When MgSn5O6 (P4mm) (-1.5% biaxial strain in the (001) plane) is calculated with PBE+D3(BJ), the V/N is 17 Å³ per atom.
When ordered InP0.5Sb0.5 (P4/mmm, #123) is calculated with PBEsol, the V/N is 24 Å³ per atom.
We ran PBE on MnTi3 (Cmmm, #65) and found that its near-Fermi-level density of states (DOS, window half-width ≈ 0.2 eV) is 1.487 states/eV per atom and its average Fermi velocity is 2.238 10⁵ m/s.
When AlGa4AsPSb3 (Cm, #8) (uniaxial [001] strain of -3%) is calculated with PBE, the V/N is 26 Å³ per atom.
When Hf2SrBaO6 (P4/mmm, #123) is calculated with HSE06@PBE, the calculated electronic band gap is 5.4 eV.
As measured, AuLi2Sb (F-43m) has a volume of 16.71 Å³/atom (diffraction). When AuLi2Sb (F-43m, #216) is calculated with PBE+D3(BJ), the V/N is 17 Å³ per atom.
We ran PBEsol on GaInNSb (P3m1, #156) and found that its mass density is 6.210 g/cm³, its average nearest-neighbor distance is 2.183 angstrom, its a is 3.876 angstrom, its c is 6.582 angstrom and its average N-site bond length (4 nearest neighbors) is 2.207 angstrom.
We ran PBE on monoclinic caustic soda (uniaxial [100] strain of -3%) (remark: doubtful) and found that its lowest zone-center optical phonon frequency (negative if imaginary) is -102.3 cm-1.
Measurements on GeTe (Fm-3m) find a volume of 26.81 Å³/atom (diffraction). When cubic germanium(II) telluride (Fm-3m, #225) is calculated with rev-vdW-DF2, the V/N is 27 Å³ per atom.
We ran SCAN on Mg3ZnO4 (Pm-3m) (-0.8% biaxial strain in the (001) plane) and found that its calculated electronic band gap is 3.0 eV.
We ran LDA on TaNb3P4 (C2) (-1.5% uniaxial strain along [100]) and found that its V/N is 15 Å³ per atom.
When TiHfSr2O6 (Pmm2, #25) (sheared by +3% between the [010] and [100] axes) is calculated with PBEsol, the average nearest-neighbor distance is 2.087 angstrom, the shortest O–neighbor distance in the first coordination shell is 1.839 angstrom and the maximum distance from O to its first-shell neighbors is 2.065 angstrom.
We ran vdW-DF-C09 on CuCo5O6 (P3m1) (at 8 GPa) and found that its near-Fermi-level density of states (DOS, window half-width ≈ 0.4 eV) is 1.121 states/eV per atom, its near-EF spin polarization is -32.16 % and its max. atomic spin moment ms is 2.320 Bohr magnetons.
We ran PBEsol on VNb2WO8 (Pm, #6) (uniaxial [100] strain of -1.5%) and found that its V/N is 11 Å³ per atom.
We ran LDA on HfTiSi4 (F222) (remark: doubtful: it includes the strain energy of another functional's geometry) and found that its formation enthalpy is -0.6 eV per atom.
We ran PBEsol on SnTiPb2O6 (R3m, #160) and found that its V/N is 13 Å³ per atom.